{"compound": "ordered In0.5Ga0.5Te", "space_group": "I4/mcm", "method": "DFT (PBEsol)", "average volume per atom [Å3/atom]": 28.4}
{"compound": "h-boron nitride", "method": "DFT (LDA)", "average volume per atom [Å3/atom]": 8.6, "measured": "volume 9.04 Å³/atom (diffraction)"}
{"compound": "SrCaZr2O6", "space_group": "P4/mmm", "method": "DFT (r2SCAN)", "average volume per atom [Å3/atom]": 14.1}
{"compound": "CeLaCu4", "space_group": "F-43m", "method": "DFT (PBEsol)", "average volume per atom [Å3/atom]": 17.0}
{"compound": "GdScSb4 (gadolinium scandium antimonide)", "space_group": "Amm2", "method": "PET-OMat-S (machine-learned potential)", "average volume per atom [Å3/atom]": 26.2}
{"compound": "Mn2NiCuSb2", "space_group": "R3m", "system": "+1.6% uniaxial strain along [0001]", "method": "DFT (PBEsol)", "average volume per atom [Å3/atom]": 17.3}
{"compound": "Al4Zr2C5 (aluminum zirconium carbide)", "space_group": "R-3m", "system": "-0.75% biaxial strain in the (0001) plane", "method": "PET-MAD-S 1.6 (machine-learned potential)", "average volume per atom [Å3/atom]": 11.9, "measured": "unstrained Al4Zr2C5 (R3m): volume 11.86 Å³/atom (diffraction)"}
{"compound": "YMg3Si2", "space_group": "P6/mmm", "method": "DFT (PBEsol)", "average volume per atom [Å3/atom]": 20.2}
{"compound": "Ti7Nb", "space_group": "Im-3m", "method": "DFT (PBE)", "average volume per atom [Å3/atom]": 17.2}
{"compound": "hexagonal molybdenum phosphide", "method": "DFT (LDA)", "average volume per atom [Å3/atom]": 14.0, "measured": "volume 14.35 Å³/atom (diffraction)"}
{"compound": "HoFeB4 (holmium iron boride)", "space_group": "Pbam", "method": "DFT (PBE)", "average volume per atom [Å3/atom]": 9.3}
{"compound": "Sn2Si (tin silicide)", "space_group": "P3m1", "method": "PET-OMat-S (machine-learned potential)", "average volume per atom [Å3/atom]": 30.8}
{"compound": "rock salt rubidium hydride", "method": "vdW-DF-cx", "average volume per atom [Å3/atom]": 27.0, "measured": "volume 27.35 Å³/atom (298 K, diffraction)"}
{"compound": "Cd5Sn intermetallic", "space_group": "R32", "system": "+2% biaxial strain in the (0001) plane", "method": "DFT (PBE)", "average volume per atom [Å3/atom]": 24.1}
{"compound": "ordered Hf0.6Ti0.4N", "space_group": "C2/m", "system": "-0.75% biaxial strain in the (100) plane", "method": "PET-OMAD-S (machine-learned potential)", "average volume per atom [Å3/atom]": 10.5}
{"compound": "orthorhombic TiNiSi", "space_group": "Pnma", "method": "DFT (LDA)", "average volume per atom [Å3/atom]": 12.4, "measured": "volume 13.19 Å³/atom (diffraction)"}
{"compound": "PbHfO2S", "space_group": "P4/mmm", "system": "at 3 GPa", "method": "optB86b-vdW", "average volume per atom [Å3/atom]": 16.9}
{"compound": "InFeNAs", "space_group": "P3m1", "method": "r2SCAN+rVV10", "average volume per atom [Å3/atom]": 15.8}
{"compound": "CuSnCd2Se4 (copper tin cadmium selenide)", "space_group": "C2/m", "system": "at 12 GPa", "method": "DFT (PBEsol)", "average volume per atom [Å3/atom]": 19.2}
{"compound": "NiAs-type MoN", "space_group": "P63/mmc", "method": "DFT (PBE)", "average volume per atom [Å3/atom]": 10.1, "measured": "MoN (P63mc): volume 10.01 Å³/atom (diffraction)"}
{"compound": "Ba2RuSnO6 (barium ruthenium tin oxide)", "space_group": "P4/mmm", "method": "DFT (PBE)", "remark": "not the ground state", "average volume per atom [Å3/atom]": 14.0}
{"compound": "Ni4Ag3In3 intermetallic", "space_group": "P2/m", "method": "DFT (PBE)", "average volume per atom [Å3/atom]": 17.4}
{"compound": "Cd2Zn6S5Se3", "space_group": "P3m1", "system": "+1.5% biaxial strain in the (11-20) plane", "method": "Stillinger-Weber (force field)", "average volume per atom [Å3/atom]": 22.4}
{"compound": "TaW7 intermetallic", "space_group": "C2/m", "system": "-2.25% biaxial strain in the (001) plane", "method": "PET-MAD-S 1.6 (machine-learned potential)", "average volume per atom [Å3/atom]": 15.8}